Highest zone-center phonon (calculated without LO-TO splitting), by material and method

Bi2Ga4O9 (Pbam)
- calculated, r2SCAN: 859 cm⁻¹
- calculated, r²SCANh: 878 cm⁻¹
- calculated, HSE06: 877 cm⁻¹
- experiment: 851 cm⁻¹ (powder, FTIR absorption peak)

lacunar spinel GaV4S8 (F-43m)
- calculated, r2SCAN: 457 cm⁻¹
- experiment: 443.1 cm⁻¹ (cubic lacunar spinel, single crystal, 100 K, infrared reflectivity)
- experiment: 443 cm⁻¹ (the highest of the infrared-active modes, at 100 K, by infrared reflectivity, on a single crystal)

bixbyite In2O3 (Ia-3)
- calculated, PBEsol: 597.9 cm⁻¹
- calculated, r2SCAN: 620 cm⁻¹
- calculated, r²SCANh: 633 cm⁻¹
- experiment: 628 cm⁻¹ (cubic bixbyite, powder, 300 K, Raman scattering)

DyVO4 (I41/amd)
- calculated, MACE-MPA-0 (machine-learned potential): 869.8 cm⁻¹
- calculated, r2SCAN: 918 cm⁻¹
- experiment: 889 cm⁻¹ (Raman)

alpha-Mg
- calculated, PBEsol: 254.5 cm⁻¹
- calculated, PBE0: 260 cm⁻¹
- calculated, r2SCAN: 265.3 cm⁻¹
- calculated, vdW-DF-C09: 260.6 cm⁻¹
- calculated, HSE06: 260 cm⁻¹
- experiment: 7.23 THz, or 241 cm⁻¹ (hcp, 290 K, Γ3+ mode, from force-constant fit to measured phonon data)

Nb12WO33 (C2)
- calculated, r2SCAN: 1008 cm⁻¹
- experiment: 992 cm⁻¹ (powder, Raman spectroscopy)

clinopyroxene CaZnGe2O6 (C2/c)
- calculated, r2SCAN: 840 cm⁻¹
- experiment: 850.6 cm⁻¹ (polycrystal, 298 K, Raman spectroscopy)

NiCrO4 (Cmcm)
- calculated, r²SCAN+U: 992 cm⁻¹
- experiment: 925 cm⁻¹ (powder, infrared absorption)

double perovskite Ba2MnWO6 (Fm-3m)
- calculated, PBEsol+U: 814 cm⁻¹
- calculated, r²SCAN+U: 815 cm⁻¹
- experiment: 810 cm⁻¹ (powder, Raman)

ReO3-type CaZrF6
- calculated, LDA: 645.8 cm⁻¹
- calculated, r2SCAN: 629 cm⁻¹
- calculated, HSE06: 628.6 cm⁻¹
- calculated, PBEsol: 621.8 cm⁻¹
- calculated, r²SCAN+rVV10: 635 cm⁻¹
- experiment: 637 cm⁻¹ (powder, 295 K, micro-Raman)

CuC2N3 (Cmcm)
- calculated, rVV10: 2324 cm⁻¹
- calculated, r²SCAN+D3(BJ): 2405 cm⁻¹
- calculated, HSE06+D3(BJ): 2462 cm⁻¹
- calculated, HSE06+D3: 2495 cm⁻¹
- calculated, rev-vdW-DF2: 2375 cm⁻¹
- experiment: 2294 cm⁻¹ (powder, Raman and infrared spectroscopy)

CaV2O6 (C2/m)
- calculated, r²SCANh: 1027 cm⁻¹
- calculated, r²SCAN+U: 1001 cm⁻¹
- calculated, PBEsol: 994.9 cm⁻¹
- calculated, r2SCAN: 1001 cm⁻¹
- calculated, PBE: 982.5 cm⁻¹
- experiment: 958 cm⁻¹ (powder, Raman spectroscopy)

MgTi2O5 (Cmcm)
- calculated, PET-OMat-S (machine-learned potential): 965.8 cm⁻¹
- calculated, PBEsol: 974.2 cm⁻¹
- calculated, r2SCAN: 983 cm⁻¹
- experiment: 784 cm⁻¹ (at room temperature, by Raman spectroscopy, on a powder)

Li4GeO4 (Cmcm)
- calculated, r2SCAN: 764 cm⁻¹
- experiment: 763 cm⁻¹ (powder, Raman at room temperature)
- experiment: 762.1 cm⁻¹ (powder, Raman at room temperature)

wurtzite-stannite Cu2MnGeS4
- calculated, r2SCAN: 383 cm⁻¹
- experiment: 408 cm⁻¹ (Raman)

β-PbF2
- calculated, PBEsol: 250.8 cm⁻¹
- calculated, HSE06: 242 cm⁻¹
- calculated, PBE: 237.5 cm⁻¹
- calculated, LDA: 260.2 cm⁻¹
- calculated, r2SCAN: 250 cm⁻¹
- experiment: 257 cm⁻¹ (300 K, Raman scattering)